We ran MACE-MPA-0+D3(BJ) (machine-learned potential) on ZnPbSSe [P3m1] and found that its Voigt–Reuss–Hill shear modulus is 8.84 GPa, its VRH Young's modulus is 23.16 GPa, its C11 is 50.23 GPa, its C12 is 24.79 GPa, its C13 is 1.82 GPa and its C33 is 35.65 GPa. We ran GGA-PBE on Ru₂B₃ [P6₃/mmc] and found that its lattice parameter a is 2.918 Å and its c is 12.82 Å. In experiments on it, a = 2.905, c = 12.81 Å (hexagonal). When In substituting for Sn (site 3 of 4) in SnSi2 [Cm] (1 in 12) is calculated with GGA-PBEsol, the substitutional energy is 0.3 eV. When face-centered cubic Pd is calculated with GGA-PBEsol, the Voigt–Reuss–Hill shear modulus is 51.19 GPa, the VRH Young's modulus is 141.8 GPa, the C11 is 243.5 GPa, the C12 is 186.0 GPa, the C44 is 75.35 GPa and the ν (Hill average) is 0.385. When it is measured, the shear modulus is 48.1 GPa (293 K), the Young's modulus is 112 GPa, the C11 is 226.2 GPa (280 K), the C12 is 173 GPa (fcc), the C44 is 71.73 GPa (fcc, single crystal, 300 K, adiabatic) and the Poisson's ratio is 0.39 (polycrystal, 295 K). When HfZr₂SiO₈ [Cmmm] is calculated with GGA-PBE, the lattice parameter a is 6.688 Å, the lattice constant b is 6.690 Å and the c is 6.257 Å. When a sheet of Sb2OS2 [C2/m] (1 layer) is calculated with optB88-vdW (remark: doubtful), the directional harmonic mean hole mass ⟨1/mh*⟩⁻¹ is 2.194 mₑ. We ran GGA-PBEsol on Al₂ScYN₄ [P1] and found that its avg. distance from Al to its 6 NNs is 2.171 Å. We ran GGA-PBE on the (110) facet of AlZnPdSc [F4̄3m] (11.3 Å film) and found that its vacuum work function is 4.0 eV. We ran r²SCAN on the (110) facet of Al₂NiCo [P4/mmm] (10.2 Å film) and found that its magnetic moment is 0.2 Bohr magnetons per atom. When alpha-Ge is calculated with DFT-LDA, the cell volume per atom is 22 Å3/atom. In the lab, it shows a volume of 22.63 Å³/atom (298 K, diffraction). When AlCuTi₂ [Pmmm] is calculated with WC, the electronic density of states near the Fermi level (within about 0.2 eV) is 0.989 states/eV per atom and the average electron speed at the Fermi level is 3.062 10⁵ m/s. When BaTeO₄ [I4₁/a] is calculated with SevenNet-0 (machine-learned potential), the bulk modulus is 52 GPa. When the (010) facet of ordered W₀.₅Mo₀.₅Ge₀.₅Si₁.₅ [Amm2] (9.1 Å film) is calculated with DFT-LDA (remark: doubtful: it includes the strain energy of another functional's geometry), the E_surf is 2.4 J m-2. When a cadmium substitutional on zinc (site 2 of 5) in ZnS [Cm] (1 in 15) is calculated with GGA-PBEsol, the lattice parameter a is 6.597 Å, the lattice constant b is 3.808 Å, the c is 15.74 Å, the mean dopant–neighbour distance over the 4 closest atoms is 2.489 Å and the relative change in mean atomic volume is 1.529 %. When a thin (100)-oriented layer of IrO₂ (about 11 Å thick) is calculated with GGA-PBEsol, the vacuum work function is 6.1 eV. We ran BLYP on CoNiTi2O6 [R3] (remark: not the ground state; doubtful: it includes the strain energy of another functional's geometry) and found that its E_f is -2.2 eV per atom.